1. Al$_{3}$InN$_{3}$As (Pm): TM (remark: doubtful: it includes the strain energy of another functional's geometry) formation energy per atom -0.66 eV atom⁻¹
2. HfMn2Cu2Zn (Imm2): LAK (remark: doubtful: it includes the strain energy of another functional's geometry) formation energy per atom 0.39 eV atom⁻¹
3. Sn$_{3}$Pt$_{3}$ScLu$_{2}$Li$_{3}$ (Imm2): r²SCAN+SOC (remark: doubtful: it includes the strain energy of another functional's geometry) formation energy per atom -0.98 eV atom⁻¹
4. In$_{4}$Na$_{2}$ICl$_{5}$ (C2/m): PET-OMat-S (machine-learned potential) formation energy per atom -1.20 eV atom⁻¹
5. ZrMoC$_{2}$ (zirconium molybdenum carbide) (P6$_{3}$/mmc): SG4 formation energy per atom -0.60 eV atom⁻¹
6. Be$_{4}$Hg$_{2}$S$_{3}$Se$_{3}$ (P3m1): r2SCAN meta-GGA formation energy per atom -0.69 eV atom⁻¹
7. GaIn6P2As5 (R3m): DFT (PBEsol) formation energy per atom -0.21 eV atom⁻¹
8. Mg2Si (P4/nmm): LAK formation energy per atom 0.00 eV atom⁻¹; vs lab value: Mg2Si (Fm-3m): formation enthalpy = -67 kJ/mol
9. intermetallic Ti$_{2}$WRh (P4/mmm): BLYP formation energy per atom -0.51 eV atom⁻¹
10. YTaN2 (P63/mmc): r2SCAN meta-GGA formation energy per atom -1.64 eV atom⁻¹
11. FeGa (P6/mmm): r2SCAN meta-GGA formation energy per atom -0.10 eV atom⁻¹
12. MnNi7 (Fm-3m): DFT-LDA (remark: doubtful: it includes the strain energy of another functional's geometry) formation energy per atom 0.03 eV atom⁻¹
13. Cu2TlAlSeS3 (P1): GAM formation energy per atom -0.23 eV atom⁻¹
14. PtSnS$_{2}$Se$_{2}$ (C2/m): optB88-vdW (remark: doubtful: it includes the strain energy of another functional's geometry) formation energy per atom -0.41 eV atom⁻¹
15. intermetallic ZrSc$_{3}$Mo$_{6}$Cr$_{2}$ (R3m): r2SCAN meta-GGA formation energy per atom 0.06 eV atom⁻¹
16. intermetallic Zr$_{5}$NbAu$_{2}$ (P$\bar{4}$m2): DFT (PBEsol) formation energy per atom -0.36 eV atom⁻¹
17. LaHBrI (R3m): RPA@r²SCAN formation energy per atom -1.71 eV atom⁻¹
18. Cd$_{5}$SnSe$_{5}$Te (P3m1): DFT (PBEsol) formation energy per atom -0.44 eV atom⁻¹
19. Ag$_{2}$GeTe$_{2}$S (Cmc2$_{1}$): r²SCAN-L formation energy per atom -0.12 eV atom⁻¹
20. In2S2Se (R-3m): rVV10 formation energy per atom -0.57 eV atom⁻¹
21. intermetallic Zr$_{2}$Au$_{3}$ (P4/nmm): DFT-LDA (remark: doubtful: it includes the strain energy of another functional's geometry) formation energy per atom -0.65 eV atom⁻¹
22. As$_{2}$TeSeCl$_{2}$ (P$\bar{1}$): DFT-LDA (remark: doubtful: it includes the strain energy of another functional's geometry) formation energy per atom -0.38 eV atom⁻¹
23. La$_{2}$Sc$_{3}$In$_{2}$N$_{7}$ (lanthanum scandium indium nitride) (R3m): r²SCAN+D3(BJ)+SOC (remark: doubtful: it includes the strain energy of another functional's geometry) formation energy per atom -1.30 eV atom⁻¹
24. intermetallic CoV (Pm$\bar{3}$m): DFT-LDA formation energy per atom -0.04 eV atom⁻¹